- Pb3Nb2O8 (C2, no. 5): HSE06 hybrid DFT calculated Eg (direct) 4.622 eV
- ordered Mg0.5Zn0.5O (R-3m, no. 166), -1.2% [0001] uniaxial strain: GW (G0W0 from PBE) calculated Eg (direct) 4.657 eV [measured: Mg0.5Zn0.5O (alloy, P63mc): band gap = 4.5 eV (film)]
- Ag5Ti2F13 (C2/m, no. 12): r2SCAN+rVV10 calculated Eg (direct) 2.063 eV
- SnGe2SiO8 (Immm, no. 71), +4.5% [001] uniaxial strain: PBE+D3 calculated Eg (direct) 1.656 eV
- SnSi5C6 (P3m1, no. 156): HSE06@PBE calculated Eg (direct) 3.450 eV
- BaCaHf2O6 (Imm2, no. 44): r2SCAN meta-GGA calculated Eg (direct) 4.716 eV
- Li6NCl3 (I4/m, no. 87): HSE06@PBE calculated Eg (direct) 3.752 eV
- ordered PtS0.5Se1.5, sheet, strained +4.8% along both in-plane axes: DFT (PBE) calculated Eg (direct) 1.071 eV
- corundum-type In2O3 (R-3c, no. 167), -2.4% (0001) biaxial strain, out-of-plane dimension fixed: HSE06@PBE calculated Eg (direct) 2.972 eV [measured: unstrained In2O3 (cubic, Ia-3): band gap = 2.8 eV (direct)]
- wurtzite GaP (P63mc, no. 186): DFT (PBE) calculated Eg (direct) 1.288 eV [measured: GaP (wurtzite, P63mc): band gap = 2.13 eV (nanostructure, 4 K)]
- Ba2AgSb (Fm-3m, no. 225): DFT (PBE) calculated Eg (direct) 0.616 eV
- ordered Cs0.75Rb1.25O (Cm, no. 8), 42% unlike-species pairs, Cm ordering: HSE06+D3(BJ) calculated Eg (direct) 1.504 eV
- CsLaNF (R3m, no. 160), -3% [11-20] uniaxial strain: PBE+D3(BJ) calculated Eg (direct) 1.706 eV
- WSeS (Cm, no. 8), +2% (001) biaxial strain, out-of-plane dimension fixed: HSE06@PBE calculated Eg (direct) 1.332 eV [measured: WSeS (alloy, P63/mmc): optical gap = 1.77 eV (1 layer, micro-photoluminescence peak)]
- CdPbTe2 (P3m1, no. 156): revPBE calculated Eg (direct) 1.354 eV
- Ba2SrTi3O9 (Pmm2, no. 25), -1% [010] uniaxial strain: DFT (PBE) calculated Eg (direct) 2.458 eV
- ScPb2TaO6 (Pmm2, no. 25): revTPSS calculated Eg (direct) 2.573 eV
- HfSnC2 (Cm, no. 8), shear strain of +1.5% between the [010] and [001] directions: DFT (PBEsol) calculated Eg (direct) 1.828 eV
- LuGaO3 (C2/m): HSE06@PBE calculated Eg (direct) 4.877 eV
- ordered Sb2Se1.5Te1.5 (P-1, no. 2), +2% (001) biaxial strain, out-of-plane dimension fixed: r2SCAN+rVV10 (remark: doubtful: the gap is so narrow that the bands may be crossed or inverted) calculated Eg (direct) 0.040 eV
- Sn2GeSiO8 (Cmm2, no. 35): HSEsol calculated Eg (direct) 3.311 eV
- WSeTe (P63mc, no. 186): r2SCAN+D3(BJ)-ATM calculated Eg (direct) 1.388 eV
- cubic Ba2BiTaO6 (Fm-3m), +0.8% biaxial strain in the (001) plane: HSE06 hybrid DFT calculated Eg (direct) 3.790 eV [measured: Ba2BiTaO6 (R-3): band gap = 3.2 eV (film, 40 nm, optical absorption)]
- KTaO2S (P4/mmm, no. 123), at p = 10 GPa: DFT (PBE) calculated Eg (direct) 1.024 eV
- Sc2SeTe2, sheet: r2SCAN meta-GGA calculated Eg (direct) 1.391 eV
- ordered ZnS0.625Se0.375 (P3m1, no. 156), biaxially strained by +1% in the (0001) plane: HSE06@PBE calculated Eg (direct) 2.501 eV
- ordered Cs0.5Rb0.5I (P4/mmm, no. 123): PBE+D3(BJ) calculated Eg (direct) 3.533 eV
- ordered AlP0.5Sb0.5 (P3m1, no. 156): GW (G0W0 from PBE) calculated Eg (direct) 1.026 eV
- ordered Sc0.6In0.4N (I4/mmm, no. 139): r2SCAN meta-GGA calculated Eg (direct) 0.739 eV
- rock-salt LaP (Fm-3m, no. 225), biaxially strained by +1.2% in the (001) plane: r2SCAN meta-GGA (remark: doubtful: the gap is so narrow that the bands may be crossed or inverted) calculated Eg (direct) 0.358 eV
- La2Se2HI (Pmm2, no. 25), +2% (100) biaxial strain, out-of-plane dimension fixed: DFT (PBEsol) calculated Eg (direct) 0.526 eV
- Pb2HfTiO6 (Pmm2, no. 25), +1% (001) biaxial strain, out-of-plane dimension fixed: HSE06 hybrid DFT calculated Eg (direct) 3.667 eV